DFT results

When Ti2ScLiO6 (R3) (temperature: 300) is calculated with Boltzmann equation in r2SCAN, the lattice thermal conductivity (κxx + κyy + κzz)/3 at 300 K in r2SCAN is 5.5 W m-1 K-1, the lowest principal lattice thermal conductivity at 300 K from the phonon Boltzmann equation with r2SCAN force constants is 4.93 W m-1 K-1, the ratio of maximum to minimum directional lattice thermal conductivity at 300 K from the Boltzmann transport equation with the r2SCAN functional is 1.18, the r2SCAN Boltzmann-equation mean phonon linewidth relative to frequency at 300 K is 2.92 % and the wave-like tunneling fraction of the lattice thermal conductivity at 300 K from the Boltzmann transport equation with r2SCAN is 10.76 %. We ran Boltzmann equation in r2SCAN on Cs2ZnSn (Cmcm) (temperature: 300) and found that its lattice thermal conductivity (κxx + κyy + κzz)/3 at 300 K in r2SCAN is 0.52 W m-1 K-1, its lowest principal lattice thermal conductivity at 300 K from the phonon Boltzmann equation with r2SCAN force constants is 0.43 W m-1 K-1, its ratio of maximum to minimum directional lattice thermal conductivity at 300 K from the Boltzmann transport equation with the r2SCAN functional is 1.34, its r2SCAN Boltzmann-equation mean phonon linewidth relative to frequency at 300 K is 4.60 % and its wave-like tunneling fraction of the lattice thermal conductivity at 300 K from the Boltzmann transport equation with r2SCAN is 16.00 %. When SnHfRb2Cs6O8 (P21) (temperature: 300) is calculated with Boltzmann equation in r2SCAN, the lattice thermal conductivity (κxx + κyy + κzz)/3 at 300 K in r2SCAN is 0.54 W m-1 K-1, the lowest principal lattice thermal conductivity at 300 K from the phonon Boltzmann equation with r2SCAN force constants is 0.52 W m-1 K-1, the ratio of maximum to minimum directional lattice thermal conductivity at 300 K from the Boltzmann transport equation with the r2SCAN functional is 1.11, the r2SCAN Boltzmann-equation mean phonon linewidth relative to frequency at 300 K is 7.90 % and the wave-like tunneling fraction of the lattice thermal conductivity at 300 K from the Boltzmann transport equation with r2SCAN is 51.00 %. When ZrLu4Ge2O12 (C2/m) (temperature: 300) is calculated with Boltzmann equation in r2SCAN, the lattice thermal conductivity (κxx + κyy + κzz)/3 at 300 K in r2SCAN is 11.4 W m-1 K-1, the lowest principal lattice thermal conductivity at 300 K from the phonon Boltzmann equation with r2SCAN force constants is 10.61 W m-1 K-1, the ratio of maximum to minimum directional lattice thermal conductivity at 300 K from the Boltzmann transport equation with the r2SCAN functional is 1.17, the r2SCAN Boltzmann-equation mean phonon linewidth relative to frequency at 300 K is 1.41 % and the wave-like tunneling fraction of the lattice thermal conductivity at 300 K from the Boltzmann transport equation with r2SCAN is 3.88 %. We ran Boltzmann equation in r2SCAN on Lu3Tm5O12 (R-3) (temperature: 300) and found that its lattice thermal conductivity (κxx + κyy + κzz)/3 at 300 K in r2SCAN is 13.4 W m-1 K-1, its lowest principal lattice thermal conductivity at 300 K from the phonon Boltzmann equation with r2SCAN force constants is 13.19 W m-1 K-1, its ratio of maximum to minimum directional lattice thermal conductivity at 300 K from the Boltzmann transport equation with the r2SCAN functional is 1.05, its r2SCAN Boltzmann-equation mean phonon linewidth relative to frequency at 300 K is 1.26 % and its wave-like tunneling fraction of the lattice thermal conductivity at 300 K from the Boltzmann transport equation with r2SCAN is 5.98 %. We ran Boltzmann equation in r2SCAN on YLuN2 (R-3m) (temperature: 300) and found that its lattice thermal conductivity (κxx + κyy + κzz)/3 at 300 K in r2SCAN is 15.5 W m-1 K-1, its lowest principal lattice thermal conductivity at 300 K from the phonon Boltzmann equation with r2SCAN force constants is 13.38 W m-1 K-1, its ratio of maximum to minimum directional lattice thermal conductivity at 300 K from the Boltzmann transport equation with the r2SCAN functional is 1.24, its r2SCAN Boltzmann-equation mean phonon linewidth relative to frequency at 300 K is 1.51 % and its wave-like tunneling fraction of the lattice thermal conductivity at 300 K from the Boltzmann transport equation with r2SCAN is 1.40 %. We ran Boltzmann equation in r2SCAN on Ga6In3ScO12N2 (P3m1) (temperature: 300) and found that its lattice thermal conductivity (κxx + κyy + κzz)/3 at 300 K in r2SCAN is 15.2 W m-1 K-1, its lowest principal lattice thermal conductivity at 300 K from the phonon Boltzmann equation with r2SCAN force constants is 11.32 W m-1 K-1, its ratio of maximum to minimum directional lattice thermal conductivity at 300 K from the Boltzmann transport equation with the r2SCAN functional is 1.52, its r2SCAN Boltzmann-equation mean phonon linewidth relative to frequency at 300 K is 1.67 % and its wave-like tunneling fraction of the lattice thermal conductivity at 300 K from the Boltzmann transport equation with r2SCAN is 2.61 %. We ran Boltzmann equation in r2SCAN on beta-YDS (temperature: 300) and found that its lattice thermal conductivity (κxx + κyy + κzz)/3 at 300 K in r2SCAN is 8.3 W m-1 K-1, its lowest principal lattice thermal conductivity at 300 K from the phonon Boltzmann equation with r2SCAN force constants is 5.96 W m-1 K-1, its ratio of maximum to minimum directional lattice thermal conductivity at 300 K from the Boltzmann transport equation with the r2SCAN functional is 1.80, its r2SCAN Boltzmann-equation mean phonon linewidth relative to frequency at 300 K is 1.73 % and its wave-like tunneling fraction of the lattice thermal conductivity at 300 K from the Boltzmann transport equation with r2SCAN is 3.51 %. Experiment gives it a thermal conductivity of 5.4 W/(m K) (295 K). We ran Boltzmann equation in r2SCAN on ZnMg2O3 (Immm) (temperature: 300) and found that its lattice thermal conductivity (κxx + κyy + κzz)/3 at 300 K in r2SCAN is 17.1 W m-1 K-1, its lowest principal lattice thermal conductivity at 300 K from the phonon Boltzmann equation with r2SCAN force constants is 15.50 W m-1 K-1, its r2SCAN Boltzmann-equation mean phonon linewidth relative to frequency at 300 K is 1.89 % and its wave-like tunneling fraction of the lattice thermal conductivity at 300 K from the Boltzmann transport equation with r2SCAN is 3.11 %. We ran Boltzmann equation in r2SCAN on IrReGeSi2 (Pbcn) (temperature: 300) and found that its lattice thermal conductivity (κxx + κyy + κzz)/3 at 300 K in r2SCAN is 5.22 W m-1 K-1, its lowest principal lattice thermal conductivity at 300 K from the phonon Boltzmann equation with r2SCAN force constants is 4.78 W m-1 K-1, its ratio of maximum to minimum directional lattice thermal conductivity at 300 K from the Boltzmann transport equation with the r2SCAN functional is 1.23, its r2SCAN average phonon linewidth-to-frequency ratio at 300 K is 1.3 % and its wave-like tunneling fraction of the lattice thermal conductivity at 300 K from the Boltzmann transport equation with r2SCAN is 6.00 %. We ran Boltzmann equation in r2SCAN on Ge3SiO8 (Cmmm) (temperature: 300) and found that its lattice thermal conductivity (κxx + κyy + κzz)/3 at 300 K in r2SCAN is 39.4 W m-1 K-1, its lowest principal lattice thermal conductivity at 300 K from the phonon Boltzmann equation with r2SCAN force constants is 33.61 W m-1 K-1, its ratio of maximum to minimum directional lattice thermal conductivity at 300 K from the Boltzmann transport equation with the r2SCAN functional is 1.42, its r2SCAN Boltzmann-equation mean phonon linewidth relative to frequency at 300 K is 0.78 % and its wave-like tunneling fraction of the lattice thermal conductivity at 300 K from the Boltzmann transport equation with r2SCAN is 1.21 %. We ran Boltzmann equation in r2SCAN on MgMnC2N4 (R-3m) (temperature: 300) (remark: without scattering by spins) and found that its lattice thermal conductivity (κxx + κyy + κzz)/3 at 300 K in r2SCAN is 10.9 W m-1 K-1, its lowest principal lattice thermal conductivity at 300 K from the phonon Boltzmann equation with r2SCAN force constants is 10.59 W m-1 K-1 and its ratio of maximum to minimum directional lattice thermal conductivity at 300 K from the Boltzmann transport equation with the r2SCAN functional is 1.08. When Zn2SeS (P-4m2) (temperature: 300) is calculated with Boltzmann equation in r2SCAN, the lattice thermal conductivity (κxx + κyy + κzz)/3 at 300 K in r2SCAN is 18.9 W m-1 K-1, the lowest principal lattice thermal conductivity at 300 K from the phonon Boltzmann equation with r2SCAN force constants is 17.05 W m-1 K-1, the ratio of maximum to minimum directional lattice thermal conductivity at 300 K from the Boltzmann transport equation with the r2SCAN functional is 1.16, the r2SCAN Boltzmann-equation mean phonon linewidth relative to frequency at 300 K is 1.35 % and the wave-like tunneling fraction of the lattice thermal conductivity at 300 K from the Boltzmann transport equation with r2SCAN is 0.42 %. We ran Boltzmann equation in r2SCAN on chalcopyrite manganese germanium diphosphide (temperature: 300) (remark: without scattering by spins) and found that its lattice thermal conductivity (κxx + κyy + κzz)/3 at 300 K in r2SCAN is 15.5 W m-1 K-1, its lowest principal lattice thermal conductivity at 300 K from the phonon Boltzmann equation with r2SCAN force constants is 14.61 W m-1 K-1 and its ratio of maximum to minimum directional lattice thermal conductivity at 300 K from the Boltzmann transport equation with the r2SCAN functional is 1.19. We ran Boltzmann equation in r2SCAN on KVMo2Se6 (P-62m) (temperature: 300) and found that its lattice thermal conductivity (κxx + κyy + κzz)/3 at 300 K in r2SCAN is 6.2 W m-1 K-1, its lowest principal lattice thermal conductivity at 300 K from the phonon Boltzmann equation with r2SCAN force constants is 0.58 W m-1 K-1, its ratio of maximum to minimum directional lattice thermal conductivity at 300 K from the Boltzmann transport equation with the r2SCAN functional is 15.33, its r2SCAN Boltzmann-equation mean phonon linewidth relative to frequency at 300 K is 1.00 % and its wave-like tunneling fraction of the lattice thermal conductivity at 300 K from the Boltzmann transport equation with r2SCAN is 1.97 %. When MgSiF6 (magnesium silicofluoride) (R-3) (temperature: 300) is calculated with Boltzmann equation in r2SCAN, the lattice thermal conductivity (κxx + κyy + κzz)/3 at 300 K in r2SCAN is 7.8 W m-1 K-1, the lowest principal lattice thermal conductivity at 300 K from the phonon Boltzmann equation with r2SCAN force constants is 7.03 W m-1 K-1, the ratio of maximum to minimum directional lattice thermal conductivity at 300 K from the Boltzmann transport equation with the r2SCAN functional is 1.34, the r2SCAN Boltzmann-equation mean phonon linewidth relative to frequency at 300 K is 1.43 % and the wave-like tunneling fraction of the lattice thermal conductivity at 300 K from the Boltzmann transport equation with r2SCAN is 3.21 %. When half-Heusler PbPdZr (temperature: 300) is calculated with Boltzmann equation in r2SCAN, the lattice thermal conductivity (κxx + κyy + κzz)/3 at 300 K in r2SCAN is 10.04 W m-1 K-1, the lowest principal lattice thermal conductivity at 300 K from the phonon Boltzmann equation with r2SCAN force constants is 10.04 W m-1 K-1, the ratio of maximum to minimum directional lattice thermal conductivity at 300 K from the Boltzmann transport equation with the r2SCAN functional is 1.00, the r2SCAN Boltzmann-equation mean phonon linewidth relative to frequency at 300 K is 0.60 % and the wave-like tunneling fraction of the lattice thermal conductivity at 300 K from the Boltzmann transport equation with r2SCAN is 0.00 %. We ran Boltzmann equation in r2SCAN on BeGeP2 (I-42d) (temperature: 300) and found that its lattice thermal conductivity (κxx + κyy + κzz)/3 at 300 K in r2SCAN is 67.5 W m-1 K-1, its lowest principal lattice thermal conductivity at 300 K from the phonon Boltzmann equation with r2SCAN force constants is 66.39 W m-1 K-1, its ratio of maximum to minimum directional lattice thermal conductivity at 300 K from the Boltzmann transport equation with the r2SCAN functional is 1.05, its r2SCAN Boltzmann-equation mean phonon linewidth relative to frequency at 300 K is 0.21 % and its wave-like tunneling fraction of the lattice thermal conductivity at 300 K from the Boltzmann transport equation with r2SCAN is 0.33 %. When GeO2 (germanium oxide) (P-31m) (temperature: 300) is calculated with Boltzmann equation in r2SCAN, the lattice thermal conductivity (κxx + κyy + κzz)/3 at 300 K in r2SCAN is 22.2 W m-1 K-1, the lowest principal lattice thermal conductivity at 300 K from the phonon Boltzmann equation with r2SCAN force constants is 20.78 W m-1 K-1, the ratio of maximum to minimum directional lattice thermal conductivity at 300 K from the Boltzmann transport equation with the r2SCAN functional is 1.21, the r2SCAN Boltzmann-equation mean phonon linewidth relative to frequency at 300 K is 1.15 % and the wave-like tunneling fraction of the lattice thermal conductivity at 300 K from the Boltzmann transport equation with r2SCAN is 1.87 %. When GeO2 (P42/mnm) is measured, the thermal conductivity is 52.9 W/(m K) (film, 1100 nm, along c, 300 K, time-domain thermoreflectance). When RuTe2 (Pa-3) (temperature: 300) is calculated with Boltzmann equation in r2SCAN, the lattice thermal conductivity (κxx + κyy + κzz)/3 at 300 K in r2SCAN is 17.0 W m-1 K-1, the lowest principal lattice thermal conductivity at 300 K from the phonon Boltzmann equation with r2SCAN force constants is 17.01 W m-1 K-1, the ratio of maximum to minimum directional lattice thermal conductivity at 300 K from the Boltzmann transport equation with the r2SCAN functional is 1.00, the r2SCAN Boltzmann-equation mean phonon linewidth relative to frequency at 300 K is 0.20 % and the wave-like tunneling fraction of the lattice thermal conductivity at 300 K from the Boltzmann transport equation with r2SCAN is 2.00 %. We ran Boltzmann equation in r2SCAN on beta-cristobalite silicon dioxide (I-42d) (temperature: 300) and found that its lattice thermal conductivity (κxx + κyy + κzz)/3 at 300 K in r2SCAN is 11.5 W m-1 K-1, its lowest principal lattice thermal conductivity at 300 K from the phonon Boltzmann equation with r2SCAN force constants is 10.71 W m-1 K-1, its ratio of maximum to minimum directional lattice thermal conductivity at 300 K from the Boltzmann transport equation with the r2SCAN functional is 1.12, its r2SCAN Boltzmann-equation mean phonon linewidth relative to frequency at 300 K is 2.58 % and its wave-like tunneling fraction of the lattice thermal conductivity at 300 K from the Boltzmann transport equation with r2SCAN is 4.59 %. Experimentally, SiO2 (amorphous, fused quartz glass) has a thermal conductivity of 1.4 W/(m K). We ran Boltzmann equation in r2SCAN on calcite calcium carbonate (temperature: 300) and found that its lattice thermal conductivity (κxx + κyy + κzz)/3 at 300 K in r2SCAN is 2.79 W m-1 K-1, its lowest principal lattice thermal conductivity at 300 K from the phonon Boltzmann equation with r2SCAN force constants is 2.72 W m-1 K-1, its ratio of maximum to minimum directional lattice thermal conductivity at 300 K from the Boltzmann transport equation with the r2SCAN functional is 1.08, its r2SCAN Boltzmann-equation mean phonon linewidth relative to frequency at 300 K is 5.90 % and its wave-like tunneling fraction of the lattice thermal conductivity at 300 K from the Boltzmann transport equation with r2SCAN is 19.00 %. When it is measured, the thermal conductivity is 3.6 W/(m K) (calcite). When rhombohedral lanthanum aluminum oxide (temperature: 300) is calculated with Boltzmann equation in r2SCAN, the lattice thermal conductivity (κxx + κyy + κzz)/3 at 300 K in r2SCAN is 10.0 W m-1 K-1, the lowest principal lattice thermal conductivity at 300 K from the phonon Boltzmann equation with r2SCAN force constants is 9.41 W m-1 K-1, the ratio of maximum to minimum directional lattice thermal conductivity at 300 K from the Boltzmann transport equation with the r2SCAN functional is 1.19, the r2SCAN Boltzmann-equation mean phonon linewidth relative to frequency at 300 K is 2.07 % and the wave-like tunneling fraction of the lattice thermal conductivity at 300 K from the Boltzmann transport equation with r2SCAN is 7.46 %. When it is measured, the thermal conductivity is 9 W/(m K) (295 K). We ran Boltzmann equation in r2SCAN on TaNaSe2 (P63/mmc) (temperature: 300) and found that its lattice thermal conductivity (κxx + κyy + κzz)/3 at 300 K in r2SCAN is 8.4 W m-1 K-1, its lowest principal lattice thermal conductivity at 300 K from the phonon Boltzmann equation with r2SCAN force constants is 3.19 W m-1 K-1, its ratio of maximum to minimum directional lattice thermal conductivity at 300 K from the Boltzmann transport equation with the r2SCAN functional is 3.43, its r2SCAN Boltzmann-equation mean phonon linewidth relative to frequency at 300 K is 0.86 % and its wave-like tunneling fraction of the lattice thermal conductivity at 300 K from the Boltzmann transport equation with r2SCAN is 1.43 %.